Task: estimate the PBE result for molybdenum mononitride [P63/mmc] (in the NbN lattice).
Answer: mean distance to the nearest neighbour 2.214 Å and mean distance from the Mo site to its 6 nearest neighbours 2.214 Å

Q: What does PBEsol give for HfZrNb2O8 [Pm] (in the HfZrTi2O8 lattice)?
A: The mean distance to the nearest neighbour is 2.038 Å and the mean distance from the Nb site to its 5 nearest neighbours is 2.047 Å.

Task: estimate the PBE result for an ultrathin sheet of ZrSSe.
Answer: mean distance to the nearest neighbour 2.613 Å, height between the outermost atoms 3.028 Å, lattice constant a 3.735 Å and mean distance from the Zr site to its 6 nearest neighbours 2.637 Å

Task: estimate the r2SCAN result for Nb3W3Co6Ag [Cm] (+2.25% shear strain between [010] and [001]).
Answer: mean distance to the nearest neighbour 2.457 Å, shortest distance from Co to its first shell of neighbours 2.354 Å and longest distance from Co to its first shell of neighbours 3.129 Å

Task: estimate the PBE result for Ga4GeO8 [C2/m] (on the lattice of In4GeO8).
Answer: mean distance to the nearest neighbour 1.935 Å and mean distance from the Ga site to its first shell of neighbours 2.137 Å

Task: estimate the PBEsol result for Hf2TiNb2N5 [Immm] ((010) in-plane biaxial strain of +2.25%, no out-of-plane cell relaxation).
Answer: mean distance to the nearest neighbour 2.198 Å, shortest distance from Ti to its first shell of neighbours 2.196 Å and longest distance from Ti to its first shell of neighbours 2.198 Å

Task: estimate the PBE result for lithium hexafluoroniobate [R-3] (in the LiRhF6 lattice).
Answer: mean distance to the nearest neighbour 1.926 Å and mean distance from the Nb site to its 6 nearest neighbours 1.914 Å

Q: What does PBEsol give for an ultrathin sheet of ZrSnSe4 (in the ZrSnS4 lattice)?
A: The mean distance to the nearest neighbour is 2.664 Å, the height between the outermost atoms is 3.307 Å and the mean distance from the Se site to its 3 nearest neighbours is 2.677 Å.

Task: estimate the r2SCAN result for Pb2Cd2SnTe5 [R3m] ((0001) in-plane biaxial strain of +1.5%, no out-of-plane cell relaxation).
Answer: mean distance to the nearest neighbour 3.173 Å, shortest distance from Pb to its first shell of neighbours 3.262 Å and longest distance from Pb to its first shell of neighbours 3.274 Å

Q: What does PBE give for Ta2Mo3CN4 [P3m1] (on the lattice of Ta2V3CN4)?
A: The mean distance to the nearest neighbour is 2.138 Å and the mean distance from the Mo site to its 6 nearest neighbours is 2.136 Å.

Q: What does LDA give for an ultrathin sheet of ordered Mo0.5W0.5Se2?
A: The mean distance to the nearest neighbour is 2.503 Å, the height between the outermost atoms is 3.325 Å, the lattice constant a is 3.245 Å, the lattice constant b is 5.621 Å and the mean distance from the Se site to its 3 nearest neighbours is 2.505 Å.

Q: What does PBEsol give for VNbO4 [P21] (+3% uniaxial strain along [100], other dimensions held)?
A: The mean distance to the nearest neighbour is 1.995 Å, the shortest distance from Nb to its first shell of neighbours is 1.989 Å and the longest distance from Nb to its first shell of neighbours is 2.016 Å.

Task: estimate the PBE+D3(BJ) result for NbMo3S8 [P-6m2] (+1.5% strain along [0001], no Poisson relaxation).
Answer: mean distance to the nearest neighbour 2.416 Å, shortest distance from S to its first shell of neighbours 2.407 Å and longest distance from S to its first shell of neighbours 2.443 Å

Task: estimate the r2SCAN result for Fe2PtNi [Pmmm] (in the Ru2PtNi lattice).
Answer: mean distance to the nearest neighbour 2.562 Å and mean distance from the Fe site to its 12 nearest neighbours 2.662 Å

Q: What does PBE+D3(BJ) give for WMoS2Se2 [P-6m2] ((0001) in-plane biaxial strain of +3.6%, no out-of-plane cell relaxation)?
A: The mean distance to the nearest neighbour is 2.495 Å, the shortest distance from Se to its first shell of neighbours is 2.545 Å and the longest distance from Se to its first shell of neighbours is 2.545 Å.

Task: estimate the PBEsol result for dirubidium telluride [Fm-3m] (in the Rb2Se lattice).
Answer: mean distance to the nearest neighbour 3.445 Å and mean distance from the Te site to its 8 nearest neighbours 3.445 Å

Task: estimate the PBEsol result for indium(III) antimonide.
Answer: mean distance to the nearest neighbour 2.813 Å, lattice constant a 6.496 Å and mean distance from the In site to its 4 nearest neighbours 2.813 Å
In the lab, it shows a = 6.479 Å (powder X-ray diffraction).

Q: What does PBEsol give for Rb2PtH4 [I4/mmm] (in the K2PtH4 lattice)?
A: The mean distance to the nearest neighbour is 1.974 Å and the mean distance from the Rb site to its 8 nearest neighbours is 2.795 Å.

Q: What does PBEsol give for Rb2Ni3S4 [Fmmm] (-2.25% strain along [010], no Poisson relaxation)?
A: The mean distance to the nearest neighbour is 2.419 Å, the shortest distance from S to its first shell of neighbours is 2.170 Å and the longest distance from S to its first shell of neighbours is 2.183 Å.

Task: estimate the r2SCAN result for ScNiBi [F-43m] (on the lattice of ScNiSb).
Answer: mean distance to the nearest neighbour 2.634 Å and mean distance from the Bi site to its 4 nearest neighbours 2.634 Å

Q: What does PBEsol give for ordered In0.25Al0.75Sb [Amm2] (in the GaAl3Sb4 lattice)?
A: The mean distance to the nearest neighbour is 2.645 Å and the mean distance from the In site to its 4 nearest neighbours is 2.743 Å.

Task: estimate the PBEsol result for Ba2Ti2Fe2As4O [I4/mmm] (+6.75% shear deformation between [001] and [110]).
Answer: mean distance to the nearest neighbour 2.437 Å, shortest distance from Fe to its first shell of neighbours 2.290 Å and longest distance from Fe to its first shell of neighbours 2.310 Å

Q: What does PBE give for InGaPAs [P3m1] (+3% biaxial strain in the (0001) plane, other dimensions held)?
A: The mean distance to the nearest neighbour is 2.534 Å, the shortest distance from In to its first shell of neighbours is 2.599 Å and the longest distance from In to its first shell of neighbours is 2.707 Å.

Task: estimate the PBEsol result for Zr2AgC [P63/mmc] (+1% biaxial strain in the (0001) plane, other dimensions held).
Answer: mean distance to the nearest neighbour 2.477 Å, shortest distance from C to its first shell of neighbours 2.285 Å and longest distance from C to its first shell of neighbours 2.285 Å

Q: What does r2SCAN give for VTa5C6 [P-3m1] (in the ZrTa5C6 lattice)?
A: The mean distance to the nearest neighbour is 2.242 Å and the mean distance from the V site to its 6 nearest neighbours is 2.201 Å.

Task: estimate the PBEsol result for a sheet of RuMnCl6 (remark: doubtful).
Answer: mean distance to the nearest neighbour 2.332 Å, height between the outermost atoms 2.623 Å, lattice constant a 5.978 Å and mean distance from the Mn site to its 6 nearest neighbours 2.355 Å

Task: estimate the PBE result for an ultrathin sheet of ZrSnS2Se2 (+1.2% in-plane biaxial strain).
Answer: mean distance to the nearest neighbour 2.648 Å, height between the outermost atoms 3.253 Å, shortest distance from Zr to its first shell of neighbours 2.617 Å and longest distance from Zr to its first shell of neighbours 2.712 Å

Task: estimate the PBEsol result for elemental selenium [Pmc21] (4 GPa) (remark: doubtful).
Answer: mean distance to the nearest neighbour 2.676 Å and shortest distance from Se to another atom 2.676 Å

Q: What does PBEsol give for Ta5Ge3 [I4/mcm] (+3.6% biaxial strain in the (001) plane, other dimensions held)?
A: The mean distance to the nearest neighbour is 2.689 Å, the shortest distance from Ge to its first shell of neighbours is 2.651 Å and the longest distance from Ge to its first shell of neighbours is 2.993 Å.

Q: What does PBE give for ordered TiGe0.25Si1.75 [C2] (+2.4% strain along [001], no Poisson relaxation)?
A: The mean distance to the nearest neighbour is 2.586 Å, the shortest distance from Ge to its first shell of neighbours is 2.633 Å and the longest distance from Ge to its first shell of neighbours is 2.822 Å.

Q: What does PBE+D3(BJ) give for InGa3Se3S [P3m1] ((0001) in-plane biaxial strain of +2.25%, no out-of-plane cell relaxation)?
A: The mean distance to the nearest neighbour is 2.516 Å, the shortest distance from Ga to its first shell of neighbours is 2.437 Å and the longest distance from Ga to its first shell of neighbours is 2.621 Å.

Q: What does PBE give for Rb2TiCl6 [Fm-3m] (on the lattice of Rb2ZrCl6)?
A: The mean distance to the nearest neighbour is 2.665 Å and the mean distance from the Ti site to its 6 nearest neighbours is 2.367 Å.